Computed values

GeSeS in #24 by PW91 (remark: doubtful: it includes the strain energy of another functional's geometry) -> mixing energy relative to GeSe2 and GeS2 in the I-42d structure 3.332 meV atom⁻¹
ordered Hf0.5Ti0.5S2 in #10, freestanding sheet, 3 layers thick by PBE+D3(BJ) -> ionisation energy 6.00 eV
Ga6TeS2Se3, freestanding sheet by PET-MAD-S 1.6 (machine-learned potential) -> average in-plane Young's modulus of the sheet 72.92 N/m
Ga6P5As in #6 by HSE06@PBE -> computed width of the largest electronic gap close to EF 2.107 eV, computed occupied-unoccupied gap 2.107 eV
IrNiGaBi in #31, (100) face, 7.8 Å thick film by WC -> work function φ 4.32 eV
ordered Ga0.25Al0.75P0.25Sb0.75 in #8, (010) face, 6.3 Å thick film by HSE (remark: doubtful: the step to a band edge, which was taken from another method's bands, may not hold here) -> electron affinity (EA) 4.86 eV
tetragonal HfO2, (100) face, 5.3 Å thick film by HSE06@PBE -> electron affinity (EA) 1.63 eV; vs lab value: HfO2 (phase not stated): electron affinity = 2.7 eV
GaB2N2As in #8, neutral V(N) (4-fold site), 36-site supercell by revPBE+D3(BJ) (remark: doubtful) -> net spin magnetization integrated over the cell 0.986 Bohr magnetons
NaNbO3 in #161 by GGA-PBEsol -> lattice parameter a 5.489 Å, lattice parameter c 13.70 Å; vs lab value: a = 5.486, c = 13.73 Å (84 K, diffraction)
cubic BAs in #216 by PBE0@PBE -> computed minimum direct band gap 4.760 eV; vs lab value: smallest direct gap = 4.12 eV (zinc blende, 300 K, spectroscopic ellipsometry)
beta-GaN, (110) face, 7.9 Å thick film by GGA-PBEsol -> electron affinity (EA) 4.26 eV; vs lab value: GaN (P63mc): electron affinity = 4.11 eV
BiBr3 in #12, freestanding sheet, 1-layer by GLLB-SC -> reciprocal of the direction-averaged inverse hole effective mass 2.854 m0